DFT results

crystal; space group; system; method; result; lab value
SnS; Pnma; under biaxial strain of +1.5% in the (100) plane; DFT-PBEsol; "E_strain 2.743 meV/atom; avg. in-plane stress (+ = tension) 1.244 GPa"; -
β-ZrNCl; -; under biaxial strain of -4.5% in the (0001) plane; DFT (LDA); "direction-averaged hole mass mh (harmonic mean) 0.703 mₑ; E_strain 61.45 meV/atom; avg. in-plane stress (+ = tension) -14.08 GPa"; -
GeBi₂Te₄; R3̄m; pressure: 1.5 GPa; GFN1-xTB (tight binding); cell volume per atom 27.6 Å³/atom; GeBi2Te4 (R-3m) at ambient pressure: volume = 29.61 Å³/atom (diffraction)
RbInS₂; I4/mcm; -; HSE06@PBE; calculated electronic band gap 3.16 eV; -
Ba₂BiNbO₆; P4/mmm; pressure: 5 GPa; DFT-r2SCAN; cell volume per atom 15.2 Å³/atom; -
SnGeSi₂O₈; Amm2; -; WC; electron band mass 0.29 mₑ; -
alpha′-Ag3In; Pm-3m; +0.5% biaxial strain in the (110) plane; DFT-PBEsol; "mass density 10.22 g/cm³; mean nearest-neighbour distance 2.913 Å; minimum first-shell coordination distance d_min of Ag 2.913 Å; longest Ag–neighbour distance in the first coordination sphere 2.941 Å; out-of-plane strain normal to (110) -0.449 %"; -
4H-ZnS; P6₃mc; under biaxial strain of +0.8% in the (101̄0) plane; PBE+D4; direction-averaged hole mass mh (harmonic mean) 0.429 mₑ; unstrained ZnS (phase not stated): hole mass = 0.58 m_e
SnSiO₄; I4̄; -; PBE+U; calculated lowest direct band-gap energy E_dir 3.492 eV; -
cubic perovskite BaTiO₃; -; under biaxial strain of +1.5% in the (001) plane; DFT-PBEsol; "E_strain 5.582 meV/atom; avg. in-plane stress (+ = tension) 4.892 GPa"; -
W₂S₃Se; -; ultrathin sheet; TPSS; calculated lowest direct band-gap energy E_dir 1.882 eV; -
InAuS3; C2/c; -2.4% biaxial strain in the (100) plane; DFT-PBE; cell volume per atom 22.4 Å³/atom; -